Computed values

## Sc5Hf3N8 (space group R-3m)
r2SCAN+rVV10 results
magnetic moment: 0.00 μB per atom

## half-Heusler TiRhSb (space group F-43m), no spin
r2SCAN+rVV10 results
mean atomic volume: 18.8 Å3/atom

## Mn₅PdS₈ (space group C2/m)
DFT-r2SCAN results
E_f: -0.83 eV per atom

## TiAuAl (space group P63/mmc)
r2SCAN+rVV10 results
ρ: 9.28 g/cm³
formation energy ΔE_cp relative to the most competing phases: -29 meV/atom
cohesive energy: 4.71 eV per atom
DOS at E_F: 0.57 per eV per atom

## La12TaSb3O28 (space group C2/m)
r2SCANh results
mean atomic volume: 14.9 Å3/atom

## hcp gadolinium metal (space group P6₃/mmc)
r2SCAN+rVV10 results
modulus of rigidity (G): 26 GPa
tensile modulus: 64 GPa
measured: shear modulus = 22.3 GPa, Young's modulus = 56.1 GPa (isotropic mean value)

## HfCo3Si2 (space group Pmmn), (001) surface
PET-MAD, on structures that it relaxed and DFT didn't results
remark: on (001), O next to Hf, H to Co and Hf
ΔE‡(H₂O* dissociation, MLIP//MLIP): 0.19 eV
energy of the H₂O dissociation transition state, optimised and evaluated with a machine-learned interatomic potential: -0.83 eV

## AgInTe₄Zn₂ (space group I4̄)
DFT-HSE06 results
calculated minimum vertical gap between the valence and conduction bands: 1.33 eV

## CdCu₂S₃SeSn (space group Cm)
HSE06 with spin-orbit coupling results
calculated band gap E_g: 0.95 eV

## AgPt₄ (space group I4/m), (231) face
DFT-r2SCAN results
electron work function: 5.17 eV

## barium zinc tungstate (space group Fm3̄m)
DFT-HSE06 results
N_v*K* (electrons, HSE06): 3.3
HSE06 electron effective mass along the lightest direction: 1.59 m0
m_e* (HSE06, heaviest direction): 1.59 m0
HSE06 minimum direct CB1–CB2 splitting near the CBM: 0.63 eV
assured electron complexity factor (HSE06): 3.3
assured HSE06 electron DOS effective mass: 3.50 m0

## CdO₆Sb₂ (space group P3̄1m)
r2SCAN+rVV10 results
calculated band gap E_g: 2.43 eV
measured: band gap = 3.48 eV (powder, diffuse reflectance)

## AgZnGaS3 (space group I-42d)
DFT-HSE06 results
calculated minimum vertical gap between the valence and conduction bands: 2.33 eV
calculated electronic band gap E_g with SOC included: 2.33 eV
ρ: 4.45 g/cm³
formation energy ΔE_cp relative to the most competing phases: 16 meV/atom

## ilmenite-type calcium tin oxide, (0001) face
HSE06, as a correction to r2SCAN results
EA (HSE06): 0.30 eV
HSE06 ionization potential of the most stable surface: 5.16 eV
measured: CaSnO3 (Pnma): ionisation energy = 8.305 eV (film, 12 nm, in situ UPS)

## O₇Sc₂Ti₂ (space group C2/m), substitutional palladium impurity at the scandium site
the study of a defect (r2SCAN, against HSE06's band edges) results
formation energy of the defect with the Fermi level at mid-gap, under growth conditions that favour it: 1.80 eV
mid-gap defect formation energy minimised over sites and allowed chemical potentials: 1.80 eV

## MgO₅Zn₄ (space group P3m1)
a search for hops corrected in HSE06 (with a learned potential, which alone relaxed some or all structures) results
HSE06 migration barrier of interstitial Cu along the lowest-energy path: 0.387 eV

## YNbRu2 (space group P4/mmm)
DFT-r2SCAN results
E_f: -0.38 eV per atom

## AlMgPd (space group Imma), (101) face
DFT-r2SCAN results
electron work function: 3.41 eV

## Cd₂K₂O₃ (space group P2₁/c), (102̄) face
DFT-r2SCAN results
ionization energy: 3.52 eV

## AgGaHg₂Te₄ (space group I4̄2m)
DFT-r2SCAN results
E_f: -0.27 eV per atom

## stannite Cu2HgSiTe4 (space group I-42m), (001) surface
DFT-r2SCAN results
ionization energy: 4.74 eV

## Co2Al2Si (space group P-3m1), (0001) surface, no spin
DFT-r2SCAN results
surface energy γ: 1.99 J/m^2

## YAlSe3 (space group P21/c), gap: HSE06, wavelength: 589, thickness: 500
an independent-particle absorption spectrum (r2SCAN, shifted to HSE06's gap) results
calculated blueshift of the optical absorption onset from the electronic band gap: 0.27 eV
589 nm refractive index: 2.55
birefringence at a wavelength of 589 nm: 0.012

## BiNb₃ (space group Pm3̄n), (310) face
DFT-r2SCAN results
surface energy γ: 1.86 J/m^2

## Sc4CuGa3 (space group Amm2)
DFT-r2SCAN results
ρ: 4.95 g/cm³
formation energy ΔE_cp relative to the most competing phases: 46 meV/atom
cohesive energy: 4.13 eV per atom
DOS at E_F: 0.62 per eV per atom

## Al₂O₇Sn₂ (space group C2/c)
DFT-r2SCAN results
magnetic moment: 0.00 μB per atom

## HfZr4O (space group C2/c)
r2SCAN+rVV10 results
E_f: -1.02 eV per atom

## HoSe₃Tl₃ (space group P2₁/m)
r2SCAN+rVV10 results
E_f: -1.09 eV per atom

## Ag₂CeSi₂ (space group I4/mmm), (103) face
DFT-r2SCAN results
surface energy γ: 1.17 J/m^2

## Cu2InBSe4 (space group I-4), species: Se
DFT-r2SCAN results
energy to release solid Se: 0.32 eV per Se atom
weight loss as selenium in the first decomposition step: 7.9 %

## carbon dioxide (space group R3̄c), interstitial hydrogen
the study of a defect (r2SCAN+rVV10, against HSE06's band edges) results
formation energy of the defect with the Fermi level at mid-gap, under growth conditions that favour it: 2.54 eV

## Hg₃SbSr₄ (space group I4/mmm), (314) face
DFT-r2SCAN results
surface energy γ: 0.60 J/m^2